Calculated properties

Formula  Space group  Method  Remark  Result  lab value
GdMgSn  I4/mmm, no. 139  DFT (r2SCAN)  -  total magnetic moment per atom 0.00 Bohr magnetons per atom  -
MgZr<sub>3</sub>I<sub>6</sub>  R-3, no. 148  r²SCAN+D3  -  average volume per atom 32.5 A^3/atom  -
Ba2Mn2Bi2O  P63/mmc  DFT (r2SCAN)  -  calculated density 6.71 g/cm3; decomposition energy (negative if stable) -49 meV/atom; cohesive energy per atom 3.82 eV/atom  -
PdAl<sub>2</sub>S<sub>4</sub>  Fddd, no. 70  DFT (r2SCAN)  -  calculated density 2.71 g/cm3; decomposition energy (negative if stable) 77 meV/atom; cohesive energy per atom 4.25 eV/atom  -
RbTaReO<sub>6</sub>  Imma, no. 74  r²SCAN+rVV10  -  average volume per atom 15.1 A^3/atom  -
cotunnite-type calcium fluoride  -  DFT-PBE  -  average volume per atom 12.9 A^3/atom  CaF2 (Fm-3m): volume = 13.59 Å³/atom (diffraction)
WBe  Pm-3m, no. 221  DFT-PBE  -  calculated density 13.22 g/cm3; decomposition energy (negative if stable) 559 meV/atom; cohesive energy per atom 5.73 eV/atom; DOS at the Fermi level 0.78 per eV per atom  -
Ni<sub>3</sub>InH  Pm-3m, no. 221  DFT (r2SCAN)  -  calculated density 9.35 g/cm3; decomposition energy (negative if stable) -38 meV/atom; cohesive energy per atom 3.88 eV/atom; DOS at the Fermi level 0.19 per eV per atom  -
SmSI  R-3m, no. 166  DFT-PBE  4f levels left out  calculated E<sub>g</sub> 2.57 eV  -
TlF<sub>3</sub> (thallium(III) fluoride)  R-3c, no. 167  r²SCAN+rVV10  -  G 14 GPa; Young's modulus E 38 GPa  -
Pd<sub>3</sub>Pb<sub>2</sub>S<sub>2</sub>  C222, no. 21  DFT (r2SCAN)  -  average volume per atom 20.9 A^3/atom  -
AgCrZrSe4  Imma  DFT (r2SCAN)  -  maximum atomic magnetic moment μ<sub>max</sub> 2.96 Bohr magnetons; magnetisation μ<sub>0M</sub> 0.00 T; energy change from FM to the most stable non-FM ordering -8 meV per magnetic atom  -